Computed values

Au2CuIn4 (R-3m) | DFT-r2SCAN | DOS near E_F (about ±0.2 eV) 0.371 states/eV per atom
Ta5Se4 (I4/m) | DFT-HSE06 | DOS near E_F (about ±0.2 eV) 0.359 states/eV per atom
CsRbMgFeH6 (P3m1) | DFT-PBEsol | modulus of rigidity (Hill average) 12.96 GPa | Hill-averaged Young's modulus 32.44 GPa | elastic tensor component C11 35.58 GPa | elastic tensor component C12 14.29 GPa | elastic tensor component C13 -0.50 GPa
CoPt2Ni9 (P-3m1), +1% biaxial (0001) strain at constant perpendicular cell length | DFT-r2SCAN | theoretical bandgap 0.0 eV
Ru2PdNiSiGe3 (P1), P1 ordered phase, 50% dissimilar pairs | DFT-PBEsol | cell volume per atom 14 A^3/atom
Zn2Pb2AsP2Sb (P1) | DFT-HSE06 (remark: doubtful) | theoretical bandgap 0.2 eV
C20F18N4 (P-1) | r2SCAN+D3(BJ) | theoretical bandgap 1.9 eV
Cs4Li2PBi (Amm2) | DFT-HSE06 | absorption edge at α = 10 μm⁻¹ 2.297 eV | reflectance (589 nm) 26.32 % | real refractive index (589 nm) 3.085 | optical constant k at λ = 589 nm 0.250 | real refractive index (193 nm) 1.055 | optical constant k at λ = 193 nm 0.931
Cs2RbFeF6 (I4/m), magnetic moments reversed on every other (110) plane | DFT-r2SCAN | magnetization M 0.0 μB/atom
Be4Mg2SeTe5 (Cm), at 1 GPa | BEEF-vdW (remark: doubtful) | orientationally averaged effective hole mass (harmonic average) 0.398 m_0
Hf2SnGeO8 (I-4m2), +0.75% [110]/[001] shear strain | AM05 | theoretical E_g (direct) 3.232 eV
Zr3Au2In (P4/mmm), [001] axis strained uniaxially by +2% | DFT (LDA) (remark: doubtful) | strain energy per atom 1.195 meV per atom
Al5GaN5As (P1), +2.4% biaxial strain in the (001) plane, other dimensions held | DFT-PBEsol | electron effective mass m* 0.21 m_0
Ti3Ag2 (I4/mmm) | PET-OMat-S (machine-learned potential) | wavenumber of the lowest-lying optical phonon at the Brillouin zone centre (negative if imaginary) 114.2 1/cm
C6H2B2Cl2O4 (P-1), under an applied pressure of 2 GPa | HSE06+D3(BJ) | cell volume per atom 11 A^3/atom; vs measured: C6H2B2Cl2O4 (P-1) at ambient pressure: volume = 13.04 Å³/atom (100 K, diffraction)
Ag2ZnSiSe2Te2 (C2) | DFT-HSE06 | theoretical E_g (direct) 1.231 eV
ZrNbCrC (P-6m2) | BEEF-vdW | ΔE_f 0.0 eV per atom
Ni5Cu (P-6m2), +1.5% biaxial (0001) strain at constant perpendicular cell length | DFT-PBEsol | DOS near E_F (about ±0.2 eV) 1.774 states/eV per atom | spin polarisation near the Fermi level -78.83 % | highest spin moment of any atom 0.655 Bohr magnetons | MAE (positive for easy axis) -0.012 meV per atom | MCA energy density (+ easy axis, − easy plane) -0.177 MJ/m³ | element-resolved orbital moment for the most magnetic element 0.048 Bohr magnetons
C5H13Cl3N2Cd (P21), on the lattice of C5H13Cl3N2Zn | optB88-vdW | orientationally averaged effective hole mass (harmonic average) 2.916 m_0
Ca2Pt2In (C2/c) | DFT-HSE06 | DOS near E_F (about ±0.2 eV) 0.274 states/eV per atom
LuMn2Sn2 (I4/mmm) | PBEsol+DMFT (remark: not the ground state) | theoretical bandgap 0.0 eV
Cs4RbAuO2Te (P4/mmm) | DFT-HSE06 | cell volume per atom 38 A^3/atom
ordered Hf0.5Ti0.5Si2 (F222) | DFT-r2SCAN | cell volume per atom 15 A^3/atom
PbGe3 (P-4m2), on the lattice of SnGe3 | mBEEF | DOS near E_F (about ±0.2 eV) 0.064 states/eV per atom